Calculated properties

We ran r2SCAN meta-GGA on the (010) surface of Ba2AlSiP in P21/m (4.3 Å film) and found that its surface energy is 0.47 J/m².
When RuIr₃Si₂ in Pmc2₁ is calculated with r2SCAN meta-GGA, the formation energy is -0.50 eV per atom.
We ran PBEsol+DMFT on Fe₃Pd₂Pt₂Ni₂ in Cm and found that its largest lasting moment of a d shell in the paramagnet is 2.807 μB and its largest instantaneous moment of a d shell is 2.959 μB.
When the (001) surface of Ba2NbN3 in C2/c (19.7 Å film) is calculated with PET-MAD-S 1.6 (machine-learned potential), the surface energy is 0.80 J/m².
We ran HSE06 hybrid DFT on the neutral point defect Agᵢ in CaAu₄Ag₂ in I4/mmm (28-atom supercell, elemental reference states) (remark: doubtful: it includes the strain energy of another functional's geometry) and found that its formation energy is 2.54 eV.
When the (010) surface of La6CO5 in C2/m (16.4 Å film) is calculated with MACE-MPA-0 (machine-learned potential), the surface energy is 0.82 J/m².
We ran HSE06 hybrid DFT on Ga substituting for Al (4-fold site) in La2Pd4ZnAl3 in C222 (1 in 9) (remark: doubtful: it relaxed to a cell whose proportions differ from the given one's by over 8%) and found that its substitution energy is -0.03 eV.
We ran vdW-DF-cx on the ordered TiNiGe₀.₅Si₀.₅(010) surface in Pmc2₁ (film thickness 21.1 Å) (remark: doubtful: it includes the strain energy of another functional's geometry) and found that its surface energy is 2.74 J/m².
When the VCoNi₂Si₅(010) surface in Imm2 (film thickness 7.6 Å) is calculated with DFT-LDA, the work function is 4.98 eV.
We ran HSE06 hybrid DFT on the (100) surface of NiSb2O6 in P42/mnm (7.0 Å film) and found that its computed band gap is 2.73 eV. Measurements on NiSb2O6 (tetragonal trirutile, P42/mnm) find a band gap of 3.2 eV (powder, nanostructure, UV-vis absorption).
We ran DFT (PBEsol) on Ir substituting for Co (13-fold site) in ScTi2Co3 in P4/mmm (1 in 12) and found that its substitution energy is -1.08 eV.
We ran HSE06 hybrid DFT on the point defect Br_{O} (site 1 of 7) in Ba₃V₄O₁₃ in C2/c (1 of 26 replaced) and found that its substitution energy is 3.82 eV.